crystal	symmetry	method	remark	magnetic moment per atom [Bohr magnetons per atom]	lab value
CrFe4LiO8	#12	r2SCAN+U	-	0.21	Li0.5Fe2Cr0.5O4 (alloy, spinel): saturation moment per atom = 0.231 μB (0 K)
GaIn3Sc4	#139	PBE	-	0.00	-
CoFe2GeO6	#146	r2SCAN+U	-	0.70	-
Mn2Ni4GaSn	P4/mmm	r²SCAN	-	1.20	-
Cu2NiO3	P-1	r²SCAN	-	0.00	-
GdNiP	#109	r²SCAN	-	2.41	-
Al2Br5TeTl	#1	HSEsol	-	0.00	-
Bi4K4Li3Na5	#215	PBE	-	0.00	-
Ba3FeO7Sb	#107	r2SCAN+U	-	0.00	-
Ra2BiNbO6	R-3	HSE06	-	0.00	-
As2MnNiSr	#129	r²SCAN	-	0.00	-
BeMgO2	#122	PBE0	-	0.00	-
B2EuO6Si	#1	r²SCAN	the magnetic order is undecided	0.70	-
Ag2S4SiSr	#121	r²SCAN	-	0.00	-
CeCoSi3	#107	r²SCAN	-	0.00	-
SmPd6In	I4/mmm	PBEsol	4f moments left out	0.00	-
CaFe2O6Sr	#31	r²SCAN	-	0.00	-
Cl2FFe	#15	r2SCAN+U	-	0.00	-
BaBiSnTe5Tl	#36	r2SCAN+rVV10	-	0.00	-
IrMn2P2	#137	r²SCAN	-	0.00	-
HfLuNbO6	#8	r²SCAN	-	0.00	-
GdF3	Pnma	r²SCAN	the magnetic order is undecided	1.75	saturation moment per atom = 1.75 μB (powder, 2 K, VSM magnetometry)
As3Lu2Ni14	#166	r²SCAN	-	0.00	-
AgAsLi2Se4	#31	r²SCAN	-	0.00	-
CoF2Na5O4	#2	HSE06	-	0.00	-
CuGaS2	Pna21	PBE	-	0.00	-
AgBiHf2O6	#31	r²SCAN	-	0.00	-
Na4Ni3O8Sc	#12	r²SCAN	the magnetic order is undecided	0.19	-
AgAuSe	#57	r2SCAN+rVV10	-	0.00	-
BNaO4Pb	#62	r²SCAN	-	0.00	-
half-Heusler BiLuNi	#216	HSE06	-	0.00	-
NaCu3ZrS4	P-43m	r²SCAN	-	0.00	-